Calculated properties

With r2SCAN, of the electrons alone, at long wavelengths, we obtain for tetragonal potassium azide an optical index n of 1.575 and a birefringence of 0.222. In the lab, KN3 (I4/mcm) shows a size of the birefringence of 0.14 (at 589 nm, approximate value). Calculations on FH<sub>5</sub>KNa<sub>5</sub> in Pmmn, #59 with r2SCAN+rVV10 yield a ρ of 1.67 g/cc and an E<sub>coh</sub> of 2.31 eV per atom. With r2SCAN, we obtain for LiNiPt<sub>2</sub>Sn<sub>2</sub> in Cmmm, #65 a formation energy from the elements of -0.43 eV per atom. With r2SCAN, we obtain for LiAgBr2 in P-4m2 a pressure derivative of the average refractive index (dn/dP) of 19.82 10⁻³ per GPa, a maximum stress-optic coefficient of 69.82 per TPa, a maximum M<sub>2</sub> (longitudinal acoustic mode) of 23 10⁻¹⁵ s³/kg and a Brillouin figure (n⁷p²/ρv)_max of 340.8 10⁻⁹ m² s/kg. Calculations on tetragonal yttrium oxide chloride in P4/nmm, #129 with DD-r2SCANH with spin-orbit coupling yield a bandgap difference (lowest direct − fundamental, DD-r2SCANH) of 0.00 eV. Calculations on BBeMo in P-6m2, #187 with r2SCAN yield a formation energy from the elements of -0.41 eV per atom. With r2SCAN+rVV10, we obtain for ClLi<sub>6</sub>O<sub>5</sub>P in F-43m, #216 a ρ of 2.29 g/cc, an energy above the convex hull of competing phases of 7 meV/atom and an E<sub>coh</sub> of 4.61 eV per atom. With r2SCAN, we obtain for BNb<sub>3</sub>PSn in R3m, #160 a net magnetic moment μ of 0.00 μ_B/atom. With r2SCAN, we obtain for AlSe<sub>3</sub>Y in Pm, #6 an ε<sub>elec</sub> from r2SCAN of 5.51. Calculations on KCd3Cl7·4H2O in P21/m with r2SCAN+rVV10 yield an atomic volume of 15.8 A^3/atom. Experimentally, it has a volume of 16.45 Å³/atom (diffraction). Calculations on Ni2MnGa in I4/mmm with r2SCAN yield a current spin polarization P (majority minus minority) of 60 %. With HSE06+D3, we obtain for tetragonal silver monoiodide a calculated direct band gap of 2.27 eV, a ρ of 6.65 g/cc and an energy above the convex hull of competing phases of 13 meV/atom. As measured, AgI (P63mc) has a band gap of 2.8 eV. As measured, AgI (phase not stated) has a density of 5.67 g/cm³ (298 K). With r2SCAN, we obtain for Ca<sub>2</sub>MgNP in Pmm2, #25 a ρ of 2.66 g/cc and an E<sub>coh</sub> of 3.92 eV per atom. With HSE06, we obtain for Ba<sub>3</sub>Cl<sub>8</sub>Pb in I4/mmm, #139 a calculated direct band gap of 5.76 eV. With r2SCAN, we obtain for dilithium nickel tetrafluoride in I4/mmm, #139 a calculated bandgap energy of 3.37 eV. With r2SCAN+rVV10, we obtain for Ba<sub>2</sub>HgO<sub>3</sub> in R-3m, #166 a ρ of 6.49 g/cc, an energy above the convex hull of competing phases of 7 meV/atom and an E<sub>coh</sub> of 4.42 eV per atom. Calculations on Hf<sub>2</sub>OsTc<sub>2</sub>W in P4/mmm, #123 with r2SCAN yield a calculated bandgap energy of 0.00 eV. With r2SCAN+rVV10, we obtain for Cl<sub>3</sub>La<sub>3</sub>Mg in Pm-3m, #221 a formation energy from the elements of -1.54 eV per atom. Calculations on Ni3Sn-type MoRh<sub>3</sub> with LDA yield a 1/α at 30.4 nm (TDDFT) of 8.0 nm, a 1/α at 58.4 nm (TDDFT) of 4.0 nm, a TD-DFT reflectivity R at λ = 30.4 nm of 2.86 % and a TD-DFT reflectivity R at λ = 58.4 nm of 30.2 %. Calculations on beta-selenious anhydride with G0W0 from r2SCAN yield a calculated E<sub>g</sub>,dir − E<sub>g</sub> (G0W0, no excitonic effects) of 0.25 eV. Calculations on O<sub>3</sub>PoSr in R3c, #161 with r2SCAN yield an average electron effective mass of 0.78 m_e. With r2SCAN+rVV10, we obtain for Au<sub>2</sub>P<sub>3</sub> in C2/m, #12 an atomic volume of 18.9 A^3/atom. As measured, it has a volume of 18.77 Å³/atom (diffraction). With r2SCAN, we obtain for CN<sub>4</sub>Th<sub>2</sub> in P6<sub>3</sub>/mmc, #194 a ρ of 7.69 g/cc and an E<sub>coh</sub> of 6.99 eV per atom. With r2SCAN+rVV10, we obtain for C<sub>2</sub>HfN<sub>2</sub>S<sub>3</sub> in C2/m, #12 (remark: without LO-TO splitting) a highest-frequency Γ mode without LO–TO splitting of 2111 1/cm.